First-principles data

With r²SCAN, we obtain for NaLiTaNbTe4 in C2/m (remark: doubtful) an electron effective mass of 0.51 m_0. Calculations on Ga substituting for P (site 2 of 2) in CdP2 in Pna21 (1 in 16) with HSE06 (remark: doubtful: it includes the strain energy of another functional's geometry) yield a substitution energy of 1.37 eV. Calculations on the (100) face of ordered InAs0.2Sb0.8 in Imm2 (9.1 Å thick film) with HISS yield an ionization potential (IP) of 5.20 eV. Calculations on LiAlS2 (lithium aluminum disulfide) in I-42d with HSE06 yield a hole eff. mass (directional harmonic avg.) of 0.709 m_0. With HSEsol, we obtain for a (100) film of Pt4Ni5 (about 8 Å thick ({110} on the underlying cubic axes)) a calculated band-gap energy of 0.00 eV. With HSE12s, we obtain for the (001) surface of NbMoSi in Pnma (8.0 Å film) an electronic density of states near the Fermi level (within about 0.2 eV) of 0.575 states/eV per atom. Calculations on F at the O position (site 1 of 3) in Ba5Co5O14 in P-3m1 (on 1 of 14 sublattice sites) with mBEEF yield a total spin moment m_s of the cell of 10 Bohr magnetons and a maximum local spin moment of 2.949 Bohr magnetons. With PBEsol, we obtain for the (10-10) face of ZrAuIn in P-62m (6.2 Å thick film) a γ_surf of 1.64 J m-2. Calculations on Ta at the Hf position in ScHfZr2 in P4/mmm (on 1 of 8 sublattice sites) with PBEsol yield an electronic density of states near the Fermi level (within about 0.4 eV) of 1.385 states/eV per atom. With r²SCAN+SOC, we obtain for ordered Zr0.375Ti0.625N in R-3m an electronic density of states near the Fermi level (within about 0.4 eV) of 0.387 states/eV per atom. Calculations on P at the Te position in Pt2Te in P6_3/mmc (on 1 of 8 sublattice sites) with vdW-DF3-opt1 yield an electronic density of states near the Fermi level (within about 0.4 eV) of 0.441 states/eV per atom. Calculations on Sc3Te2S2 in C2/m with HSE06 yield an electronic density of states near the Fermi level (within about 0.2 eV) of 0.249 states/eV per atom. In the lab, LaCoO3 (Pm-3m) shows a volume of 11.15 Å³/atom (diffraction). Calculations on LaCoO3 (lanthanum cobalt oxide) in Pnma with MACE-MPA-0 (machine-learned potential) yield a V/N of 12.0 Å³ per atom. With HSE06, we obtain for a neutral Sb-on-As antisite (site 1 of 4) in Al7As4Sb3 in Cm (28-site supercell, all Δμ = 0 relative to the elemental phases) an E_f of 0.68 eV. Calculations on Co at the Fe position in CuAl2-type iron digermanide (on 1 of 8 sublattice sites) with r²SCAN+rVV10 yield an electronic density of states near the Fermi level (within about 0.4 eV) of 0.429 states/eV per atom, a spin polarization near the Fermi level of -10.84 %, a total spin moment m_s of the cell of 12.66 Bohr magnetons and a maximum local spin moment of 1.990 Bohr magnetons. With OFR2, we obtain for Sb substituting for Se in PbSe2 in I4/mcm (1 in 16) (remark: doubtful: it includes the strain energy of another functional's geometry) a substitution energy of 0.92 eV. Calculations on Sb substituting for Si in YRh4Si2 in P42/mnm (1 in 8) with r²SCAN+SOC yield an electronic density of states near the Fermi level (within about 0.4 eV) of 0.595 states/eV per atom. With PBEsol, we obtain for Cd substituting for In (12-fold site) in HfCoIn5 in P4/mmm (1 in 20) a substitution energy of -0.25 eV. Calculations on Cu2HgSnSe3S in Cm with HSE12 yield a calculated band-gap energy of 0.73 eV. With r²SCAN-L, we obtain for the (11-20) face of KIrS2 in R3m (9.2 Å thick film) a calculated band-gap energy of 0.40 eV. Calculations on Ti2Pt6Cu3Ag in Cm with rVV10 (remark: doubtful: it includes the strain energy of another functional's geometry) yield an E_f of -0.46 eV/atom. Calculations on a neutral vacancy on the Pt sublattice in Co2Pt in Pnma (Co-rich environment, 24 atoms per supercell) with PBEsol yield an E_f of 2.20 eV. With HSE06, we obtain for Ta at the Hf position in HfPtGa6 in R-3m (dopant: Ta, 12.5%) an electronic density of states near the Fermi level (within about 0.4 eV) of 0.244 states/eV per atom. With optB88-vdW, we obtain for a neutral P interstitial in Sr4PtPd5P6 in Immm (32-atom cell) an electronic density of states near the Fermi level (within about 0.4 eV) of 0.343 states/eV per atom.